Formula & Space group & System & experiment & Functional & Remark & Result \\
\hline
Ca$_2$PBr & R-3m & in the unit cell of Ca$_2$PI & - & DFT-PBEsol & - & average nearest-neighbor distance ⟨d$_{NN}$⟩ 2.963 Å; average nearest-neighbor distance at the 6-coordinate Br site 3.303 Å \\
BPSe4 & I-4 & - & - & PBE0@PBE & - & calculated band gap 2.4 eV \\
cubic ReO3 & Pm-3m & -0.75% uniaxial strain along [110] & unstrained ReO3 (Pm-3m): density 7.4 g/cm³ & DFT-PBEsol & - & ρ$_{calc}$ 7.409 g/cc; average nearest-neighbor distance ⟨d$_{NN}$⟩ 1.872 Å; shortest bond length from O to its first coordination sphere 1.871 Å; longest center-to-vertex distance in the O coordination polyhedron 1.874 Å; average transverse strain 0.265 % \\
In$_2$AlP$_3$ & I-4m2 & - & - & DFT-PBEsol & - & B$_0$ 73 GPa \\
antifluorite Rb2S & Fm-3m & +0.75% uniaxial strain along [001] & unstrained Rb2S (Fm-3m): volume 37.31 Å³/atom (diffraction) & PW91 & - & cell volume per atom 40 Å³/atom \\
ordered Zr$_{0.5}$Hf$_{0.5}$C & P-6m2 & - & - & DFT-PBEsol & - & D(E) averaged from about 0.2 eV below to about 0.2 eV above E$_F$ 0.144 states/eV per atom; free-carrier plasma energy averaged over all directions 4.056 eV; bare in-plane plasma frequency ω$_p$,ab 3.551 eV; Drude plasma energy ħω_p along the c axis 4.911 eV; orientationally averaged ρλ figure of merit 23.11 10⁻¹⁶ Ω m²; resistivity–mean free path product in the basal plane 28.20 10⁻¹⁶ Ω m² \\
WTaNb$_2$C$_4$ & P4/mmm & - & - & MACE-MPA-0 (machine-learned potential) & without LO-TO splitting & highest optical phonon frequency at Γ 516 cm⁻¹ \\
ZnO & F-43m & at a pressure of 6 GPa & ZnO (zinc blende, F-43m) at ambient pressure: band gap 3.27 eV & HSE06@PBE & - & calculated band gap 2.6 eV \\
Ga$_2$AlAs$_3$ & I-4m2 & - & - & DFT-r2SCAN & - & effective mass of electrons 0.08 m_0 \\
Ru$_2$CuAl & I-4m2 & - & - & DFT-r2SCAN & - & calculated band gap 0.0 eV \\
NbMo$_2$ & I4/mmm & - & - & DFT-PBEsol & - & lowest ω$_{opt}$(Γ) (< 0 if imaginary) 193.8 cm⁻¹; 300 K lattice-scattering resistivity in the basal plane 4.513 μΩ cm; phonon resistivity ρ$_{ph}$ parallel to c at T = 300 K 5.478 μΩ cm; λ$_e$-ph 0.284; mean free path of electrons at 300 K 17.87 nm \\
ZnSiN$_2$ & R3m & - & - & PET-OMAD-S (machine-learned potential) & - & B$_0$ 183 GPa \\